[HSE06] FeSi-type cobalt monosilicide, [110] axis strained uniaxially by -2.4%: calculated energy band gap = 0.0 eV
[r2SCAN] Mg4SnS4Te (R3m): formation energy per atom = -1.3 eV per atom
[PBEsol] AuAl (P-6m2, no. 187) (remark: without LO-TO splitting): maximum zone-center phonon frequency (no LO-TO splitting) = 242 cm^-1
[LDA] Mn3Pt (P4mm, no. 99) (remark: not the ground state): formation energy per atom = -0.1 eV per atom
[PBEsol] CaPtSiGe2 (I4mm, no. 107): density of electronic states g(E) within roughly 0.2 eV on either side of the Fermi level = 0.320 states/eV per atom, Voigt–Reuss–Hill shear modulus = 32.99 GPa, VRH-averaged elastic modulus E = 89.08 GPa, elastic stiffness coefficient c11 = 132.8 GPa, elastic stiffness coefficient c12 = 72.41 GPa, elastic stiffness coefficient c13 = 84.40 GPa
[r2SCAN+rVV10] FeGe2 (iron digermanide) (I4/mcm, no. 140), [001] axis strained uniaxially by -2.4%: density of electronic states g(E) within roughly 0.2 eV on either side of the Fermi level = 0.388 states/eV per atom, spin polarization around the Fermi energy = -4.61 %, largest on-site spin moment = 1.936 Bohr magnetons [experiment: unstrained FeGe2 (I4/mcm): ordered moment = 1 μB (for Fe, 4.2 K, approximate)]
[r2SCAN+rVV10] SnGeMnTe4 (Cm, no. 8): density of electronic states g(E) within roughly 0.4 eV on either side of the Fermi level = 0.360 states/eV per atom, spin polarization around the Fermi energy = 11.11 %, largest on-site spin moment = 4.237 Bohr magnetons
[LDA] LaBiAl2O6 (R3): volume per atom = 11 A^3/atom
[HSE06] MnCo2Al4 (R-3m, no. 166) (remark: not the ground state): calculated energy band gap = 0.0 eV
[PBEsol] Na5LiCl3Br3 (P1): electron effective mass = 0.44 m₀
[r2SCAN] MgSnF6 (C2/m): formation energy per atom = -3.2 eV per atom
[PBEsol] CsTlHgS2 (P2/c, no. 13): formation energy per atom = -0.6 eV per atom
[r2SCAN] Hg4SSe2Te (Amm2): formation energy per atom = -0.2 eV per atom
[SevenNet-l3i5 (machine-learned potential)] Ta6SeS (Pm-3): Voigt–Reuss–Hill shear modulus = 53.54 GPa, VRH-averaged elastic modulus E = 148.6 GPa, highest Gamma-point phonon wavenumber of the calculated cell = 202.2 cm^-1, VRH Poisson's ratio = 0.387, longitudinal wave velocity of the polycrystalline aggregate = 4.464 km s⁻¹, shear sound speed (polycrystalline) = 1.914 km s⁻¹
[r2SCAN] B5N2P2As (I-4m2, no. 119), [001] axis strained uniaxially by -3%: volume per atom = 9 A^3/atom
[PBEsol] In4N2PAs (I-4, no. 82) (remark: without LO-TO splitting): maximum zone-center phonon frequency (no LO-TO splitting) = 502 cm^-1
[PBEsol] Mg2ScPd3 (P4/mmm, no. 123), [110] axis strained uniaxially by +3%: density of electronic states g(E) within roughly 0.2 eV on either side of the Fermi level = 0.387 states/eV per atom, uniaxial stress (tension positive) = 2.930 GPa
[HSE06] SrB2SiO6 (R-3, no. 148), cell parameters taken from CaB2SiO6 (remark: without LO-TO splitting): maximum zone-center phonon frequency (no LO-TO splitting) = 1344 cm^-1
[r2SCAN] 4H-silicon carbide (P63mc, no. 186): softest optical mode frequency at q = 0 (negative if unstable) = 200.3 cm^-1, average κL at 300 K = 403.7 W/m-K, lattice thermal conductivity perpendicular to the c axis at 300 K = 432.4 W/m-K, c-axis κ_lat at 300 K = 346.4 W/m-K, Tr(κL)/3 at 300 K with zero isotopic mass variance = 455.9 W/m-K [experiment: thermal conductivity = 4.9 W/(cm K) (4H, 300 K), thermal conductivity = 471 W/(m K) (4H, single crystal, in the basal plane, 300 K, semi-insulating), thermal conductivity = 345 W/(m K) (4H, single crystal, along c, 300 K, semi-insulating)]
[HSE06] BeTe (beryllium telluride) (P42/mnm, no. 136), [110] axis strained uniaxially by -1%: calculated Eg (direct) = 2.829 eV [experiment: unstrained BeTe (F-43m): smallest direct gap = 4.2 eV]
[PBEsol+SOC] Ti3RuCd2 (P4/mmm): calculated energy band gap = 0.0 eV
[BEEF-vdW] PdNiSi (P4/nmm, no. 129): density of electronic states g(E) within roughly 0.2 eV on either side of the Fermi level = 0.148 states/eV per atom
[r2SCAN] LaPt4Zn (Cmmm, no. 65): volume per atom = 18 A^3/atom
[HSE06] scheelite lutetium orthovanadate: volume per atom = 11 A^3/atom [experiment: LuVO4 (I41/amd): volume = 12.80 Å³/atom (298 K, diffraction)]